DFT results

crystal  space group  case  functional  remark  result  experiment
LiTlSSe  I212121  -  MACE-MPA-0 (machine-learned potential)  -  lowest optical phonon at the zone centre (negative if imaginary) 45.67 cm⁻¹  -
PdSr2TeO6  C2/m  -  DFT (LDA)  -  hole mass (harmonic mean over directions) 2.980 m_e  -
BiGa2Rh4Nb4Sb  I-4  -  r2SCAN+rVV10  doubtful  mean electron mass 0.24 m_e  -
ScLiRb2Cl6  Fm-3m  -  hybrid DFT (HSE06)  -  density 2.756 g/cm³; mean distance to the nearest neighbour 2.720 Å; lattice constant a 10.16 Å; mean distance from the Sc site to its 6 nearest neighbours 2.489 Å  a = 10.107 Å (elpasolite (cubic K2NaAlF6 type), powder X-ray diffraction)
ordered NaScSe0.5Te1.5  C2  in the unit cell of Na2Ga2SeTe3  DFT (PBEsol)  -  mean distance to the nearest neighbour 2.651 Å; mean distance from the Sc site to its 4 nearest neighbours 2.674 Å  -
Ti3WN4  Pmm2  -  PBEsol+DMFT  -  largest lasting moment of a d shell in the paramagnet 0.243 μB; largest instantaneous moment of a d shell 1.449 μB; mass enhancement of the quasiparticles 1.239  -
RuLi2Br6  R-3  -  r2SCAN+rVV10  doubtful: the run may have ended in a false, metastable or unconverged electronic or spin state  lowest optical phonon at the zone centre (negative if imaginary) -370.1 cm⁻¹  -
Zn5BeS3Te3  P3m1  -  PET-OMAD-S (machine-learned potential)  -  shear modulus (Hill average) 26.45 GPa; Young's modulus (Hill average) 69.17 GPa; elastic constant C11 101.0 GPa; elastic constant C12 41.95 GPa; elastic constant C13 31.59 GPa; elastic constant C33 127.8 GPa  -
TiCu3  Fm-3m  -  DFT (r2SCAN)  -  volume 13 Å³/atom  -
CoPt3Al4  R3  at 4.5 GPa  DFT (PBEsol)  -  volume 14 Å³/atom  -
Rh2ZnAl  P4/mmm  -  DFT (PBEsol)  -  density of states within about 0.2 eV of the Fermi level 0.269 states/eV per atom; mean Fermi velocity 7.387 10⁵ m/s; shear modulus (Hill average) 104.4 GPa; Young's modulus (Hill average) 268.2 GPa; elastic constant C11 325.7 GPa; elastic constant C12 148.7 GPa  -
IrRbSe2  R3m  -  MGGAC  -  theoretical smallest direct gap 1.991 eV  -
Zn3PbTe4  P-43m  -  optB88-vdW  -  bulk modulus 35 GPa  -
Ga3Y  Pm-3m  -  DFT (PBEsol)  without LO-TO splitting  top optical phonon 212 cm-1  -
Ta2MgS6  C2/m  -  DFT (r2SCAN)  -  lowest optical phonon at the zone centre (negative if imaginary) 36.34 cm⁻¹; mean electronic relative permittivity 5.982; long-wavelength refractive index (mean over directions) 2.446  -
Nb4TiCN4  P-6m2  -  DFT (PBEsol)  -  elastic constant C33 803.4 GPa; elastic constant C44 156.7 GPa; Poisson's ratio (Hill average) 0.246; longitudinal speed of sound in a polycrystal 8.592 km/s; transverse speed of sound in a polycrystal 4.989 km/s; elastic Debye temperature 751.4 K  Nb4TiCN4 (alloy, Fm-3m): Poisson's ratio 0.24 (sound velocity)
bismuth orthoniobate (BiNbO4)  Cmc2_1  biaxially strained by -1% in the (001) plane  PET-OMAD-S (machine-learned potential)  -  volume 14 Å³/atom  unstrained BiNbO4 (P-1): volume 13.55 Å³/atom (diffraction)
AgNiSc2  Fm-3m  -  hybrid DFT (HSE06)  -  density of states within about 0.2 eV of the Fermi level 0.619 states/eV per atom; mean Fermi velocity 6.131 10⁵ m/s  -
ZnRh2Mo  P4/mmm  -  vdW-DF2  -  elastic constant C13 120.0 GPa; elastic constant C33 204.8 GPa; elastic constant C44 87.67 GPa; Poisson's ratio (Hill average) 0.292; longitudinal speed of sound in a polycrystal 5.189 km/s; transverse speed of sound in a polycrystal 2.812 km/s  -
Zr2VWCo2Si4  C222  -  AM05  -  density of states within about 0.4 eV of the Fermi level 0.923 states/eV per atom; spin polarisation near the Fermi level -6.58 %; largest spin moment on one atom 0.865 μB  -
GaInAl2NSb3  Amm2  -  HISS+SOC  -  theoretical band gap 0.8 eV  -
MgY2Rh2  Immm  -  DFT (LDA)  -  theoretical band gap 0.0 eV  -
Sn3Te2I2  C2/m  -  DFT (r2SCAN)  -  energy of formation -0.4 eV/atom  -
Al2SeSTe  Cc  in the unit cell of Ga2SeSTe  DFT (PBEsol)  without LO-TO splitting  top optical phonon 453 cm-1  -
CuAu2  C2/m  -  DFT (r2SCAN)  -  lattice constant a 4.076 Å; lattice constant b 4.083 Å; lattice constant c 5.955 Å; density 16.27 g/cm³; mean distance to the nearest neighbour 2.668 Å; mean distance from Cu to its 12 nearest neighbours 2.745 Å  -
IrTiGe  P-6m2  -  PET-OMat-S (machine-learned potential)  without LO-TO splitting  top optical phonon 256 cm-1  -
Ge2N2O  Cmc2_1  uniaxial strain ε = +2% along [010]  DFT (r2SCAN)  -  energy relative to the unstrained cell 2.616 meV/atom; uniaxial stress, positive in tension 3.212 GPa  -
polonium(IV) oxide (PoO2)  Fm-3m  -  SOGGA  -  lowest optical phonon at the zone centre (negative if imaginary) 140.2 cm⁻¹  -
ordered NaZnP0.5As0.5  P-6m2  -  DFT (PBEsol)  -  bulk modulus 41 GPa  -
L12 Ag3Au  Pm-3m  -  DFT (PBEsol)  -  energy of formation 0.0 eV/atom  -
GaNi2CaSi  I4mm  -  DFT (r2SCAN)  -  energy of formation -0.6 eV/atom  -
alpha-VBiPbO5  -  under 2.5 GPa  r2SCANh  -  theoretical smallest direct gap 3.811 eV  -